Computed values

[DFT (LDA)] Fe3 Ni2, (001) thin film, ~13 Å slab cut parallel to {100} of the tetragonal parent structure, with Pt occupying the outermost Ni sites: density of states N(E) averaged over approximately E_F ± 0.2 eV = 1.161 states/eV per atom, spin polarization near E_F = -15.33 %, largest local magnetic moment (spin contribution) = 2.530 Bohr magnetons
[DFT (PBE)] Ca1 F2 Hf1 O2 (R3m), (11-20) slab, 5.6 Å thick: E_surf = 0.59 J m-2
[HSE06@PBE] Al1 Ga1 O3 (R-3), (0001) slab, 8.8 Å thick: ionization energy = 7.96 eV
[PBE0@PBE] Ge6 Si1 (C2/m), (100) slab, 16.3 Å thick hydrogen-passivated film: ionization energy = 5.09 eV
[DFT (r2SCAN)] H1 Na1 S1 (P21/m), neutral V(H), 36 atoms per supercell: total spin moment per cell = 1.001 Bohr magnetons, largest local magnetic moment (spin contribution) = 0.491 Bohr magnetons
[PET-OMat-S (machine-learned potential)] ordered Nb0.25Ta0.75Se2 (C2/m): polycrystalline shear modulus in the Voigt-Reuss-Hill approximation = 52.88 GPa, VRH Young's modulus = 124.6 GPa, maximum zone-centre vibrational frequency of the computational cell = 256.6 cm^-1, Poisson's ratio (Hill) = 0.178, v_L (polycrystal) = 4.188 km/s, transverse acoustic velocity v_T in polycrystalline form = 2.620 km/s
[DFT (r2SCAN)] Ge1 Si2 (P3m1), (11-20) slab, 7.8 Å thick hydrogen-passivated film: ionization energy = 4.77 eV
[WC] ε-FeSi (P213), Co(Fe), 25% Co doping (remark: doubtful: the moment doesn't fit the electron count, so bands are partly filled on this k-mesh): total spin moment per cell = 2.421 Bohr magnetons, largest local magnetic moment (spin contribution) = 0.758 Bohr magnetons
[DFT (PBEsol)] MnP-type RhGe: a-axis length = 5.673 angstrom, b-axis length = 3.255 angstrom, lattice constant c = 6.458 angstrom, calculated density = 9.777 g cm⁻³, mean NN distance = 2.463 angstrom, shortest interatomic contact = 2.463 angstrom; vs expt.: a = 5.7, b = 3.25, c = 6.48 Å (diffraction, on the paper's own axes), density = 9.7 g/cm³ (orthorhombic)
[DFT (PBEsol)] BaSe (I4/mmm), neutral Se vacancy, under -0.75% of biaxial strain in the (001) plane, 32-atom cell: average nearest-neighbor outward relaxation at the defect site = 0.062 angstrom, maximum host-atom displacement = 0.072 angstrom
[DFT (r2SCAN)] B1 Be1 Zr1 (P-6m2), (11-20) slab, 5.1 Å thick: E_surf = 3.03 J m-2
[DFT (r2SCAN)] Al10 Cu1 Li1 O16 (P2/m), neutral V(Al) (site 2 of 5), 28 atoms per supercell: total spin moment per cell = 3 Bohr magnetons, largest local magnetic moment (spin contribution) = 1.012 Bohr magnetons
[r²SCAN+rVV10] rhombohedral NaAsF6 (R-3), Si substituting for As, 1 in 4: theoretical max. energy gap near E_F = 5.841 eV, theoretical energy gap between occupied and unoccupied states = 0.000 eV
[DFT (PBEsol)] TaNbTe8 (P422), neutral Ta-on-Nb antisite, 40-atom cell, from the pure elements: E_f = 0.38 eV
[MS2] theta-Al2O3, (100) slab, 11.6 Å thick: theoretical E_gap = 4.87 eV; vs expt.: bulk Al2O3 (θ, C2/m): band gap = 7.4 eV
[rev-vdW-DF2] Mo2VReS8 (Pmm2), neutral Mo vacancy (site 2 of 2), 24-atom cell (remark: doubtful): density of states N(E) averaged over approximately E_F ± 0.4 eV = 0.440 states/eV per atom
[PET-OMat-S (machine-learned potential)] ordered ZnS0.5Se0.5 (C222), neutral V(Se), 32-atom supercell under +0.75% (110) biaxial strain ({100} of the parent cubic lattice), pure-element chemical potentials: E_f = 3.34 eV
[MACE-MPA-0 (machine-learned potential)] Ba2HfZrO6 (P4/mmm): ΔE_f = -3.45 eV atom⁻¹
[DFT (LDA)] full-Heusler LiIrGa2: density of states N(E) averaged over approximately E_F ± 0.4 eV = 0.393 states/eV per atom
[DFT (LDA)] ordered In0.2Ga0.8As (I-4), (100) slab, 18.2 Å thick (remark: doubtful: it includes the strain energy of another functional's geometry): E_surf = 1.08 J m-2
[DFT (PBEsol)] Ca2 N1 (R-3m): density of states N(E) averaged over approximately E_F ± 0.2 eV = 0.301 states/eV per atom, ⟨v_F⟩ = 4.569 10⁵ m/s
[PBE+U] ordered Zr0.25Hf0.75O2 (C222) (remark: doubtful): hole effective mass (harmonic mean over directions) = 1.899 mₑ
[rev-vdW-DF2] PbSnO2 (P4mm), sheet, 2 layers (remark: doubtful): ionization energy = 3.25 eV
[PET-OMat-S+D3(BJ) (machine-learned potential)] ordered Ga0.6Al0.4N (Cm): average volume per atom = 11.1 A^3/atom
[DFT (r2SCAN)] ordered PbS0.5Te0.5 (R-3m), neutral S(Te), 28 atoms per supercell: average nearest-neighbor outward relaxation at the defect site = -0.124 angstrom, maximum host-atom displacement = 0.237 angstrom
[DFT (r2SCAN)] PtNi3Al4 (Cmmm), (100) surface, 14.6 Å film: density of states N(E) averaged over approximately E_F ± 0.2 eV = 0.432 states/eV per atom
[DFT (r2SCAN)] LiF (Fm-3m): a-axis length = 3.990 angstrom; vs expt.: a = 4.02 Å
[SCAN] ordered Hf0.8Ti0.2N (C2/m), neutral V(Hf) (site 2 of 2), 30 atoms per supercell: density of states N(E) averaged over approximately E_F ± 0.4 eV = 0.240 states/eV per atom
[MACE-MPA-0+D3(BJ) (machine-learned potential)] ordered Na0.25Li0.75C (Pmm2): LiC–NaC mixing energy (Immm endmembers as reference) = 45.66 meV/atom
[SevenNet-l3i5 (machine-learned potential)] LiGaO2 (P41212), (001) surface, 4.8 Å film: E_surf = 1.30 J m-2
[DFT (LDA)] In2 N5 Y3 (R-3m), (11-20) slab, 6.9 Å thick: theoretical E_gap = 0.48 eV
[MS2] Al2 Pd1 (Fm-3m): density of states N(E) averaged over approximately E_F ± 0.2 eV = 0.385 states/eV per atom, ⟨v_F⟩ = 10.67 10⁵ m/s